Simulation summary

Within DFT-HSE06, Al2NP (P3m1) (under 7.5 GPa) is found to have a calculated E_g^dir of 0.346 eV.
Within WC, Ca2SbI (R-3m) (on the lattice of Pb2SbI) is found to have a calculated E_g^dir of 1.424 eV.
Within DSH, YOI (yttrium oxyiodide) (R-3m) is found to have a calculated E_g^dir of 4.107 eV.
Cd3LiRbO4 (Cm) (uniaxial strain ∥ [010]: +1%, transverse dimensions constant) was studied in DFT-HSE06, where its calculated E_g^dir equals 2.065 eV, its strain energy per atom equals 0.553 meV atom⁻¹ and its uniaxial tensile stress (negative in compression) equals 1.129 GPa.
TiZnSc2O6 (R-3) was studied in B1WC, where its calculated E_g^dir equals 4.580 eV.
Within B3LYP, In2CdSiO6 (R3) ((0001) in-plane biaxial strain of +2.25%, no out-of-plane cell relaxation) is found to have a calculated E_g^dir of 3.262 eV.
When unstrained ZnSnO3 (R-3) is measured, the band gap is 3.7 eV (powder, optical absorption). Within HISS, ilmenite zinc metastannate (+2.4% strain applied along the [0001] axis) is found to have a calculated E_g^dir of 4.670 eV, a strain energy per atom of 3.989 meV atom⁻¹ and a uniaxial tensile stress (negative in compression) of 4.732 GPa.
ordered Cs1.5Rb0.5AuAs0.5P0.5 (Pm) was studied in PBEsol0, where its calculated E_g^dir equals 2.125 eV.